Simulation summary

With r2SCAN+rVV10, we obtain for orthorhombic VOBr (vanadium(III) oxybromide) (space group Pmmn, no. 59) an average volume per atom of 18 Å³ per atom. In the lab, it shows a volume of 17.92 Å³/atom (diffraction).

Calculations on cubic CuF<sub>6</sub>K<sub>2</sub>Li (space group Fm-3m, no. 225) with DFT (r2SCAN) yield an average volume per atom of 12 Å³ per atom.

With DFT-PBE, we obtain for CsRbS (space group F-43m) an average volume per atom of 43 Å³ per atom.

With r2SCAN+rVV10, we obtain for tetragonal Cs<sub>2</sub>CuF<sub>6</sub>Mn (space group I4/mmm, no. 139) an average volume per atom of 15 Å³ per atom.

With DFT-PBE, we obtain for cubic NpRu (space group Pm-3m, no. 221) an average volume per atom of 19 Å³ per atom.

Calculations on tetragonal B<sub>4</sub>ReTa<sub>4</sub>W (space group P4/m, no. 83) with DFT-PBE yield an average volume per atom of 12 Å³ per atom.

With PBE0, we obtain for tetragonal Hf<sub>2</sub>O<sub>6</sub>Si (space group I-42m, no. 121) an average volume per atom of 11 Å³ per atom.

With r2SCAN+U, we obtain for monoclinic CoO<sub>6</sub>Sr<sub>2</sub>Tc (space group C2/m, no. 12) an average volume per atom of 12 Å³ per atom.

With r2SCAN+rVV10, we obtain for hexagonal INi<sub>2</sub>Y<sub>2</sub> (space group P6<sub>3</sub>/mmc, no. 194) an average volume per atom of 23 Å³ per atom.

Calculations on orthorhombic F<sub>2</sub>HLuO (space group Pnma, no. 62) with DFT-PBE yield an average volume per atom of 11 Å³ per atom.

With DFT (r2SCAN), we obtain for monoclinic NaNO<sub>3</sub> (sodium nitrate) (space group C2/c, no. 15) an average volume per atom of 13 Å³ per atom. Measurements on NaNO3 (R-3c) find a volume of 12.50 Å³/atom (diffraction).

Calculations on Ge (germanium) with r2SCAN+rVV10 yield an average volume per atom of 23 Å³ per atom. In the lab, Ge (Fd-3m) shows a volume of 22.63 Å³/atom (298 K, diffraction).

Calculations on monoclinic NaNi<sub>2</sub>Se<sub>4</sub> (space group C2/m, no. 12) with r2SCAN+rVV10 yield an average volume per atom of 21 Å³ per atom.

With HSEsol, we obtain for Zr2BrCl3 (space group R3m) an average volume per atom of 23 Å³ per atom.

Calculations on trigonal Li<sub>7</sub>Sn<sub>2</sub> (space group P-3m1, no. 164) with DFT (r2SCAN) yield an average volume per atom of 18 Å³ per atom. Experiment gives Li7Sn2 (Cmmm) a volume of 17.84 Å³/atom (diffraction).

With DFT (r2SCAN), we obtain for tetragonal Al<sub>2</sub>Ir<sub>2</sub>LiNb<sub>2</sub> (space group P-4m2, no. 115) an average volume per atom of 16 Å³ per atom.

With DFT-PBE, we obtain for tetragonal Ir<sub>2</sub>LaMgSi (space group P4/nmm, no. 129) an average volume per atom of 20 Å³ per atom.

Calculations on MoSb2O6 (space group Fmm2) with r2SCAN+D4 yield an average volume per atom of 14 Å³ per atom. In the lab, MoSb2O6 (P-1) shows a volume of 14.04 Å³/atom (diffraction).

Calculations on rhombohedral BaTe<sub>2</sub>Tl<sub>2</sub> (space group R-3m, no. 166) with r2SCAN+rVV10 yield an average volume per atom of 44 Å³ per atom.

With r2SCAN+U, we obtain for rhombohedral Ag<sub>3</sub>Cl<sub>8</sub>Co (space group R-3, no. 148) an average volume per atom of 25 Å³ per atom.

With r2SCAN+rVV10, we obtain for trigonal As<sub>2</sub>Cs<sub>2</sub>O<sub>6</sub>Sn (space group P-3m1, no. 164) an average volume per atom of 18 Å³ per atom.

Calculations on orthorhombic CuK<sub>2</sub>P (space group Cmcm, no. 63) with DFT-PBE yield an average volume per atom of 27 Å³ per atom.

With DFT (r2SCAN), we obtain for tetragonal C<sub>3</sub>ScTa<sub>2</sub> (space group I4/mmm, no. 139) an average volume per atom of 11 Å³ per atom.

Calculations on Ba2NdBiO6 (space group Fm-3m) with DFT-PBE yield an average volume per atom of 17 Å³ per atom.

Calculations on tetragonal double perovskite AgAuCl<sub>6</sub>Cs<sub>2</sub> with DFT (r2SCAN) yield an average volume per atom of 30 Å³ per atom. Experiment gives it a volume of 29.98 Å³/atom (diffraction).

With DFT-PBEsol, we obtain for trigonal N<sub>2</sub>Pa (space group P-3m1, no. 164) an average volume per atom of 13 Å³ per atom.

With DFT (r2SCAN), we obtain for cubic Cs<sub>2</sub>F<sub>6</sub>HgSn (space group Fm-3m, no. 225) an average volume per atom of 23 Å³ per atom.

With r2SCAN+rVV10, we obtain for cubic F<sub>6</sub>TiTl<sub>2</sub> (space group Fm-3m, no. 225) an average volume per atom of 17 Å³ per atom.

With r2SCAN+U, we obtain for Mn7O6Cl2 (space group P2) an average volume per atom of 16 Å³ per atom.

Calculations on Lu10O11(SeO3)4 (space group P1) with hybrid DFT (HSE06) yield an average volume per atom of 14 Å³ per atom.

With DFT (r2SCAN), we obtain for K3LiIrO4 (space group C2/c) an average volume per atom of 16 Å³ per atom.

With DFT (r2SCAN), we obtain for tetragonal Ru<sub>2</sub>Sn<sub>3</sub> an average volume per atom of 19 Å³ per atom. As measured, Ru2Sn3 (P-4c2) has a volume of 18.88 Å³/atom (diffraction).